Experiment gives undoped PbSnO3 (Fd-3m) a band gap of 2.8 eV (powder, UV-vis diffuse reflectance). DFT-LDA gives an Al substitutional on Sn in PbSnO3 in R-3 (sublattice concentration 1/8) a calculated widest gap in the density of states around EF of 3.044 eV and a calculated gap between the highest occupied and lowest unoccupied levels of 0.000 eV.
DFT (PBEsol) gives Ti2MnSe6 in C2/m a density of states N(E) averaged over approximately EF ± 0.4 eV of 0.429 states/eV per atom, a spin polarisation in the vicinity of the Fermi level of -6.21 % and a maximum site-projected spin moment of 2.801 μ_B.
DFT (PBEsol) predicts that a (100) film of CaCu9Cd2 (about 8 Å thick) (remark: doubtful) has a density of states N(E) averaged over approximately EF ± 0.2 eV of 0.353 states/eV per atom.
DFT-LDA predicts that the (11-20) surface plane of Mg2CdHgSe4 in P3m1 (slab thickness = 8.6 Å) has an ionization energy of 6.02 eV.
r2SCAN meta-GGA predicts that Se substituting for P (next to 4 In) in In2AlN2P in Pm (1 in 4) has a density of states N(E) averaged over approximately EF ± 0.4 eV of 0.138 states/eV per atom.
r2SCAN+D3(BJ)-ATM gives neutral H at an interstitial site in La2AsTe in R-3m (periodic cell with 28 atoms) a density of states N(E) averaged over approximately EF ± 0.4 eV of 0.368 states/eV per atom.
r2SCAN meta-GGA gives the (100) surface plane of Ni4Cu3Al in I4/mmm (slab thickness = 5.4 Å) a density of states N(E) averaged over approximately EF ± 0.2 eV of 0.817 states/eV per atom.
DFT (PBEsol) gives a neutral Cl antisite on the Ge site in a sheet of Y2GeCl2 (relative to the pure elements, supercell of 45 atoms) a formation energy E_f of -1.50 eV.
optB88-vdW gives the (11-20) surface plane of Ti2PtAgAl2 in P-6m2 (slab thickness = 6.6 Å) (remark: doubtful: it includes the strain energy of another functional's geometry) a γ_surf of 1.69 J/m².
DFT (PBEsol) predicts that the (010) surface plane of MgAuBiTe3 in P21/m (slab thickness = 8.8 Å) has an E_vac − E_CBM of 4.15 eV.
r2SCAN meta-GGA gives a Pb substitutional on Bi in In4BiTe2 in I41/amd (sublattice concentration 1/4) a length of lattice vector a of 9.796 Å, a unit-cell parameter c of 9.613 Å, an average distance from the impurity site to the 8 nearest atoms of 3.261 Å and a volume change per atom of -0.071 %.
DFT (PBEsol) gives the (001) surface of Fe2Pt2PdNi2 in C2/m (11.7 Å film) a density of states N(E) averaged over approximately EF ± 0.2 eV of 0.918 states/eV per atom, a spin polarisation in the vicinity of the Fermi level of -58.01 % and a maximum site-projected spin moment of 3.215 μ_B.